First-principles data

GGA-PBEsol gives InSc2N3 [I4/mmm] a ρ of 5.871 g/cc, a mean distance to the closest neighbouring atom of 2.213 Å, a cell length a of 3.196 Å, a c lattice constant of 13.67 Å and an average nearest-neighbor distance at the 6-coordinate In site of 2.289 Å. LDA predicts that aluminium [I4/mmm] has a D(E) averaged from about 0.4 eV below to about 0.4 eV above EF of 0.389 states/eV per atom. r²SCAN gives Mo3Ta [P4/mmm] a D(E) averaged from about 0.2 eV below to about 0.2 eV above EF of 0.464 states/eV per atom, an average electron speed at the Fermi level of 7.091 10⁵ m/s, a ħω_p (directional average) of 7.461 eV, a Drude ħω_p (ab-plane component) of 7.428 eV, a c-axis Drude plasma frequency of 7.526 eV and a mean ρ0 × λ over crystal directions of 7.848 10⁻¹⁶ Ω m². GGA-PBE gives B2 TiRu [Pm-3m] (at 6 GPa) a D(E) averaged from about 0.2 eV below to about 0.2 eV above EF of 0.268 states/eV per atom and an average electron speed at the Fermi level of 6.547 10⁵ m/s. rev-vdW-DF2 predicts that full-Heusler SnPd2Lu has a D(E) averaged from about 0.2 eV below to about 0.2 eV above EF of 0.454 states/eV per atom and an average electron speed at the Fermi level of 5.744 10⁵ m/s. GGA-PBEsol gives Ga2AgTi [P3m1] (remark: doubtful: the cell is unstable against strain in DFT) a C11 of 117.7 GPa, a C12 of 98.78 GPa, a C13 of 62.60 GPa, a C33 of 154.9 GPa and a C44 of -57.84 GPa. GGA-PBE predicts that YKS2 [R-3m] has a formation energy per atom of -1.96 eV atom⁻¹. GGA-PBEsol gives HfAu2In [Fm-3m] a D(E) averaged from about 0.2 eV below to about 0.2 eV above EF of 0.313 states/eV per atom, an average electron speed at the Fermi level of 7.965 10⁵ m/s, a VRH shear modulus G of 30.41 GPa, an aggregate Young's modulus Y (VRH) of 85.40 GPa, a C11 of 161.7 GPa and a C12 of 142.3 GPa. GGA-PBEsol predicts that B1 potassium fluoride (under an applied pressure of 15 GPa) has a B0 of 100 GPa. When KF (cubic, Fm-3m) at ambient pressure is measured, the bulk modulus is 31.8 GPa (single crystal, 295 K, derived from single-crystal elastic constants). r²SCAN predicts that WV3 [Fm-3m] (remark: doubtful: it includes the strain energy of another functional's geometry) has a mixing energy relative to V and W in the Im-3m structure of -37.82 meV atom⁻¹. LDA predicts that Mg3Sb2 [P-3m1] has a C44 of 17.87 GPa, a ν_VRH of 0.312, a polycrystalline longitudinal sound velocity of 4.266 km/s, a transverse wave speed cT in a polycrystalline solid of 2.228 km/s and a Debye temperature derived from elastic moduli of 252.7 K. Measurements on it find a longitudinal speed of sound of 3.794 km/s (polycrystal, resonant ultrasound spectroscopy), a transverse speed of sound of 1.984 km/s (polycrystal, resonant ultrasound spectroscopy) and a Debye temperature of 241 K (single crystal, calorimetric, T^3 term of low-temperature heat capacity). GGA-PBEsol predicts that Mg3ZnO4 [I4/mmm] (+1.2% biaxial strain in the (001) plane) has a lattice strain Δd/d0 of the (001) planes of -0.905 %.